First-principles data

Calculations on Co$_2$PtS$_3$ (P$\bar{4}$m2) with r²SCAN+rVV10 yield a max. atomic moment of 2.12 Bohr magnetons, a saturation magnetic polarisation J$_s$ of 0.00 T and a FM stabilisation energy against the most favourable competing order of -179 meV per magnetic atom.

Calculations on Mn$_2$Fe$_4$BP$_2$ (Amm2) with PBE yield a max. atomic moment of 2.57 Bohr magnetons, a saturation magnetic polarisation J$_s$ of 1.52 T, a modulus of the electron spin polarization P(E$_F$) of 2 % and a FM stabilisation energy against the most favourable competing order of 82 meV per magnetic atom.

Calculations on Mn3VO6 (P1) with r²SCAN+U yield a max. atomic moment of 4.08 Bohr magnetons, a saturation magnetic polarisation J$_s$ of 0.44 T and a FM stabilisation energy against the most favourable competing order of -9.9 meV per magnetic atom.

With r²SCAN+U, we obtain for CsNiO2 (Cmce) a max. atomic moment of 1.79 Bohr magnetons and a saturation magnetic polarisation J$_s$ of 0.00 T.

Calculations on FeMoO3 (P-1, #2) with r²SCAN+U yield a max. atomic moment of 3.38 Bohr magnetons, a saturation magnetic polarisation J$_s$ of 0.00 T and a FM stabilisation energy against the most favourable competing order of -71 meV per magnetic atom.

With r²SCAN+rVV10, we obtain for FeOCl·H$_2$O (P2$_1$) a max. atomic moment of 3.49 Bohr magnetons, a saturation magnetic polarisation J$_s$ of 0.00 T and a FM stabilisation energy against the most favourable competing order of -333.7 meV per magnetic atom.

With PBE, we obtain for U$_2$ZrB$_4$H$_2$ (R$\bar{3}$m) a max. atomic moment of 1.28 Bohr magnetons, a saturation magnetic polarisation J$_s$ of 0.00 T, a modulus of the electron spin polarization P(E$_F$) of 0.0 % and a FM stabilisation energy against the most favourable competing order of -2 meV per magnetic atom.

With r2SCAN, we obtain for FeCoAl$_2$ (I4/mmm) a max. atomic moment of 1.96 Bohr magnetons, a saturation magnetic polarisation J$_s$ of 0.00 T and a modulus of the electron spin polarization P(E$_F$) of 0.0 %.

Calculations on sodium ferrite (NaFeO$_2$) (P2$_1$/c) with r²SCAN+U yield a max. atomic moment of 3.69 Bohr magnetons, a saturation magnetic polarisation J$_s$ of 0.00 T and a FM stabilisation energy against the most favourable competing order of -284 meV per magnetic atom. As measured, NaFeO2 (R-3m) has a saturation moment per atom of 1.25 μB (in a saturating field, pulsed-field magnetization to 25 T). As measured, NaFeO2 (β, Pna21) has an ordered moment of 4.2 μB (for Fe, 290 K).

Calculations on LuZrSb (I4/mmm) with r2SCAN yield a max. atomic moment of 0.03 Bohr magnetons, a saturation magnetic polarisation J$_s$ of 0.02 T, a modulus of the electron spin polarization P(E$_F$) of 10 % and a FM stabilisation energy against the most favourable competing order of 0.0 meV per magnetic atom.

With r2SCAN, we obtain for Eu2ZnN2 (I4/mmm) a max. atomic moment of 6.45 Bohr magnetons, a saturation magnetic polarisation J$_s$ of 1.93 T, a modulus of the electron spin polarization P(E$_F$) of 92 % and a FM stabilisation energy against the most favourable competing order of 48 meV per magnetic atom.

With r2SCAN, we obtain for HfVCo$_2$ (Fm$\bar{3}$m) a max. atomic moment of 1.35 Bohr magnetons, a saturation magnetic polarisation J$_s$ of 0.66 T, a modulus of the electron spin polarization P(E$_F$) of 68 % and a FM stabilisation energy against the most favourable competing order of 46 meV per magnetic atom.

With r2SCAN, we obtain for Mn$_2$FeGeO$_7$(OH) (Pm) a max. atomic moment of 3.79 Bohr magnetons, a saturation magnetic polarisation J$_s$ of 0.00 T and a FM stabilisation energy against the most favourable competing order of -57.7 meV per magnetic atom.

Calculations on La$_2$AuI$_2$ (R$\bar{3}$m) with r²SCAN+rVV10 yield a max. atomic moment of 0.11 Bohr magnetons, a saturation magnetic polarisation J$_s$ of 0.05 T, a modulus of the electron spin polarization P(E$_F$) of 34 % and a FM stabilisation energy against the most favourable competing order of 11 meV per magnetic atom.

Calculations on (NO$_2$)OsF$_6$ (Cmmm) with r²SCAN+rVV10 yield a max. atomic moment of 1.40 Bohr magnetons, a saturation magnetic polarisation J$_s$ of 0.00 T and a FM stabilisation energy against the most favourable competing order of -3 meV per magnetic atom.

With r²SCAN+U, we obtain for MnVO$_3$ (Cc) a max. atomic moment of 4.09 Bohr magnetons, a saturation magnetic polarisation J$_s$ of 0.00 T and a FM stabilisation energy against the most favourable competing order of -4.3 meV per magnetic atom.